Task: estimate the PBEsol result for the Na-Au-Pb compound NaAuPb (Fmmm).
Answer: volume per atom 24.0 A^3/atom

Q: What does PBEsol give for Ti₅CoIn₂N₂ (titanium cobalt indium nitride) (I4/mmm) (remark: not the ground state)?
A: The average DOS within approximately ±0.4 eV of the Fermi level is 0.975 states/eV per atom, the spin polarisation in the vicinity of the Fermi level is -8.56 % and the maximum local spin moment is 0.587 μ_B.

Task: estimate the HSE06@PBE result for the (112̄0) surface of BeZnSe₂ (beryllium zinc selenide) (P3m1) (d_slab = 7.7 Å).
Answer: ionization potential 6.56 eV

Q: What does r2SCAN give for the (100) surface of TiVCo₂Si₂ (titanium vanadium cobalt silicide) (Pmn2₁) (d_slab = 5.4 Å)?
A: The WF is 4.74 eV.

Task: estimate the WC result for the (001) surface of rock-salt PbSe (Fm3̄m) (d_slab = 15.4 Å) (remark: doubtful: it includes the strain energy of another functional's geometry).
Answer: surface energy 0.28 J/m²

Q: What does LDA give for the (110) surface of Co-Ag-Cu compound CoAgCu (I4mm) (d_slab = 3.7 Å)?
A: The average DOS within approximately ±0.2 eV of the Fermi level is 0.729 states/eV per atom, the spin polarisation in the vicinity of the Fermi level is -56.86 % and the maximum local spin moment is 1.729 μ_B.

Q: What does HSE06@PBE give for the (100) surface of tetragonal SrHfO3 (I4/mcm) (8.6 Å film)?
A: The calculated minimum direct band gap is 5.301 eV.
In experiments on SrHfO3 (Pnma), the band gap is 6.1 eV (film, spectroscopic ellipsometry).

Task: estimate the r2SCAN result for Cs3As2I9 (P-3m1).
Answer: ρ 4.590 g/cc, average nearest-neighbor distance 3.096 Å, lattice constant a 8.318 Å, length of lattice vector c 10.21 Å and average bond length from As to its 6 closest atoms 2.899 Å